Simulation summary

cubic perovskite potassium manganese chloride, biaxially strained by -1% in the (111) plane by HSE06 -> unit-cell parameter a 5.022 Å, density 2.628 g/cm³, mean nearest-neighbor separation 2.714 Å, shortest Cl–neighbor distance in the first coordination shell 2.511 Å, distance from Cl to its farthest first-shell neighbor 2.511 Å, perpendicular strain ε_⊥ along the (111) normal 0.877 %; vs experiment: unstrained KMnCl3 (tetragonal perovskite): density 2.67 g/cm³ (flotation in toluene)
Cd2NiO3 in P-3m1, spins parallel by PBEsol -> unit-cell parameter a 3.196 Å, length of lattice vector c 7.822 Å, density 7.956 g/cm³, mean nearest-neighbor separation 2.225 Å
TaNbPt2Se6Te2 in P3m1 by r2SCAN+rVV10 -> unit-cell parameter a 3.654 Å, length of lattice vector c 48.75 Å, density 8.209 g/cm³, mean nearest-neighbor separation 2.588 Å
ordered In0.6Al0.4P0.4As0.6 in Imm2 by r2SCAN -> unit-cell parameter a 4.128 Å, lattice parameter b 4.139 Å, length of lattice vector c 29.29 Å, density 4.547 g/cm³, mean nearest-neighbor separation 2.512 Å
Pb4CdS4Te in I4/m by HSE06 -> unit-cell parameter a 9.524 Å, length of lattice vector c 5.982 Å, density 7.327 g/cm³, mean nearest-neighbor separation 2.798 Å, shortest Pb–neighbor distance in the first coordination shell 2.772 Å, distance from Pb to its farthest first-shell neighbor 3.343 Å
C10H14FeN4O12 in P-1, under 2 GPa pressure by r2SCAN+rVV10 (remark: doubtful: two programs disagree under rVV10) -> unit-cell parameter a 4.876 Å, lattice parameter b 7.513 Å, length of lattice vector c 9.296 Å, shortest Fe–neighbor distance in the first coordination shell 2.012 Å, distance from Fe to its farthest first-shell neighbor 2.129 Å; vs experiment: C10H14FeN4O12 (P-1): a = 5.036, b = 9.626, c = 8.128 Å (292 K, X-ray diffraction, on the paper's own axes)
CdPb4Se5 in I4/mmm by HSE06 -> unit-cell parameter a 4.333 Å, length of lattice vector c 30.24 Å, density 7.815 g/cm³, mean nearest-neighbor separation 2.878 Å, shortest Se–neighbor distance in the first coordination shell 2.752 Å, distance from Se to its farthest first-shell neighbor 3.300 Å
wurtzite-derived Mg2PN3, +1.5% strain applied along the [001] axis by HSE06 -> unit-cell parameter a 9.672 Å, lattice parameter b 5.614 Å, length of lattice vector c 4.763 Å, density 3.123 g/cm³, mean nearest-neighbor separation 1.773 Å, shortest Mg–neighbor distance in the first coordination shell 2.066 Å; vs experiment: Mg2PN3 (Cmc21): a = 9.759, b = 5.635, c = 4.743 Å (diffraction, on the paper's own axes)
NbW2Mo3Co7 in R3m by r2SCAN -> unit-cell parameter a 4.764 Å, length of lattice vector c 25.77 Å, density 11.41 g/cm³, mean nearest-neighbor separation 2.485 Å
ordered Hg0.75Zn0.25S0.5Se0.5 in P3m1, -0.5% strain applied along the [1-100] axis by r2SCAN -> unit-cell parameter a 4.151 Å, length of lattice vector c 13.93 Å, density 7.077 g/cm³, mean nearest-neighbor separation 2.524 Å, shortest Zn–neighbor distance in the first coordination shell 2.449 Å, distance from Zn to its farthest first-shell neighbor 2.482 Å
MnNi7 in Fm-3m by PBEsol -> unit-cell parameter a 6.978 Å, density 9.105 g/cm³, mean nearest-neighbor separation 2.467 Å, shortest Mn–neighbor distance in the first coordination shell 2.467 Å, distance from Mn to its farthest first-shell neighbor 2.467 Å
Hf2TlC MAX phase by r2SCAN -> unit-cell parameter a 3.329 Å, length of lattice vector c 14.73 Å, density 13.47 g/cm³, mean nearest-neighbor separation 2.485 Å, shortest Hf–neighbor distance in the first coordination shell 2.267 Å, distance from Hf to its farthest first-shell neighbor 2.267 Å; vs experiment: a = 3.32, c = 14.62 Å (MAX phase), density 13.65 g/cm³ (M2AX (211 MAX phase), theoretical density from lattice parameters)
ordered BaMg0.75Zn0.25 in P4/mmm by r2SCAN -> unit-cell parameter a 4.249 Å, length of lattice vector c 17.58 Å, density 3.597 g/cm³, mean nearest-neighbor separation 3.691 Å, shortest Zn–neighbor distance in the first coordination shell 3.579 Å, distance from Zn to its farthest first-shell neighbor 3.579 Å
Sn4Ge2Se3Te3 in P2/m by r2SCAN -> unit-cell parameter a 7.385 Å, lattice parameter b 4.283 Å, length of lattice vector c 10.56 Å, density 6.165 g/cm³, mean nearest-neighbor separation 2.976 Å, lattice angle β of the conventional cell 90.19 °
Hf2RuAl3 in P63/mmc, +2.4% strain applied along the [11-20] axis by r2SCAN -> unit-cell parameter a 5.238 Å, length of lattice vector c 8.402 Å, density 8.834 g/cm³, mean nearest-neighbor separation 2.716 Å, shortest Ru–neighbor distance in the first coordination shell 2.585 Å, distance from Ru to its farthest first-shell neighbor 2.601 Å
TmZnSn in P63/mmc by PBEsol -> unit-cell parameter a 4.617 Å, length of lattice vector c 7.090 Å, density 8.958 g/cm³, mean nearest-neighbor separation 2.844 Å
ordered In0.8Al0.1Ga0.1As in Cm, +2% strain applied along the [010] axis by r2SCAN -> unit-cell parameter a 7.318 Å, lattice parameter b 21.71 Å, length of lattice vector c 7.318 Å, density 5.329 g/cm³, mean nearest-neighbor separation 2.573 Å, shortest As–neighbor distance in the first coordination shell 2.473 Å
Ti3SbO2 in P-3m1, under 3 GPa pressure by r2SCAN -> unit-cell parameter a 3.065 Å, length of lattice vector c 9.318 Å, density 6.515 g/cm³, mean nearest-neighbor separation 2.252 Å, shortest O–neighbor distance in the first coordination shell 2.106 Å, distance from O to its farthest first-shell neighbor 2.147 Å
alpha-Y2Si2O7 in P-1, +1% uniaxial strain along [001] by r2SCAN -> unit-cell parameter a 6.581 Å, lattice parameter b 6.629 Å, length of lattice vector c 12.15 Å, density 4.351 g/cm³, mean nearest-neighbor separation 1.733 Å, shortest Y–neighbor distance in the first coordination shell 2.192 Å; vs experiment: Y2Si2O7 (P-1): a = 6.587, b = 6.639, c = 12.032 Å (X-ray powder diffraction, on the paper's own axes); unstrained Y2Si2O7 (α, P-1): density 4.18 g/cm³ (theoretical (X-ray) density)
ordered Ta0.3Nb0.7 in C2/m, biaxially strained by +1% in the (010) plane by r2SCAN -> unit-cell parameter a 13.77 Å, lattice parameter b 4.610 Å, length of lattice vector c 5.779 Å, density 10.92 g/cm³, mean nearest-neighbor separation 2.835 Å, shortest Ta–neighbor distance in the first coordination shell 2.826 Å
Hf3MoN3 in R3m, under 6 GPa pressure by r2SCAN -> unit-cell parameter a 3.100 Å, length of lattice vector c 31.28 Å, density 12.89 g/cm³, mean nearest-neighbor separation 2.198 Å, shortest Hf–neighbor distance in the first coordination shell 2.172 Å, distance from Hf to its farthest first-shell neighbor 2.262 Å
CsAlAsH in P3m1, biaxially strained by +1.6% in the (0001) plane by HSE06 -> unit-cell parameter a 4.211 Å, length of lattice vector c 6.603 Å, density 3.862 g/cm³, mean nearest-neighbor separation 2.160 Å, shortest As–neighbor distance in the first coordination shell 2.535 Å, distance from As to its farthest first-shell neighbor 2.535 Å
C6H8N8O8 in C2/m, under 3 GPa pressure by HSE06+D3 -> unit-cell parameter a 12.03 Å, lattice parameter b 9.628 Å, length of lattice vector c 4.955 Å, density 2.061 g/cm³, mean nearest-neighbor separation 1.194 Å, shortest N–neighbor distance in the first coordination shell 1.013 Å; vs experiment: C6H8N8O8 (C2/m): a = 12.194, b = 9.883, c = 5.213 Å (294 K, X-ray diffraction, on the paper's own axes)
Ge2N2O in Cmc21 by PBEsol -> unit-cell parameter a 9.343 Å, lattice parameter b 5.782 Å, length of lattice vector c 5.126 Å, density 4.540 g/cm³, mean nearest-neighbor separation 1.790 Å, shortest Ge–neighbor distance in the first coordination shell 1.766 Å; vs experiment: a = 9.312, b = 5.755, c = 5.105 Å (time-of-flight neutron diffraction, on the paper's own axes)
Li5HF4 in R-3m by HSE06 -> unit-cell parameter a 2.833 Å, length of lattice vector c 34.81 Å, density 2.300 g/cm³, mean nearest-neighbor separation 2.004 Å, shortest Li–neighbor distance in the first coordination shell 2.000 Å, distance from Li to its farthest first-shell neighbor 2.015 Å
cubic perovskite KTO, initial space group: Pm-3m by HSE06 -> unit-cell parameter a 3.988 Å, density 7.020 g/cm³, mean nearest-neighbor separation 2.159 Å, smallest separation between any tantalum atom and another atom 1.994 Å; vs experiment: a = 3.989 Å (cubic perovskite), density 7.022 g/cm³ (cubic perovskite, calculated from crystal structure)
HfNb6C2N5 in Imm2 by r2SCAN -> unit-cell parameter a 3.153 Å, lattice parameter b 4.421 Å, length of lattice vector c 22.22 Å, density 8.898 g/cm³, mean nearest-neighbor separation 2.198 Å
Ag5Al6 in Immm, under 6 GPa pressure by PBEsol -> unit-cell parameter a 4.208 Å, lattice parameter b 6.645 Å, length of lattice vector c 12.47 Å, density 6.676 g/cm³, mean nearest-neighbor separation 2.635 Å, shortest Al–neighbor distance in the first coordination shell 2.609 Å
Cu2SiSe3 in Cm by r2SCAN -> unit-cell parameter a 6.765 Å, lattice parameter b 11.55 Å, length of lattice vector c 3.888 Å, density 5.237 g/cm³, mean nearest-neighbor separation 2.327 Å; vs experiment: Cu2SiSe3 (β, monoclinic, Cc): density 5.15 g/cm³
KMnBiCl6 in P312, spins ferromagnetic by r2SCAN -> unit-cell parameter a 6.848 Å, density 3.138 g/cm³, mean nearest-neighbor separation 2.631 Å
Ag5Cu2Au in Pmm2 by r2SCAN -> unit-cell parameter a 2.914 Å, lattice parameter b 5.827 Å, length of lattice vector c 7.497 Å, density 11.26 g/cm³, mean nearest-neighbor separation 2.724 Å
CmSi2 in I41/amd by PBEsol -> unit-cell parameter a 3.968 Å, length of lattice vector c 13.99 Å, density 9.142 g/cm³, mean nearest-neighbor separation 2.552 Å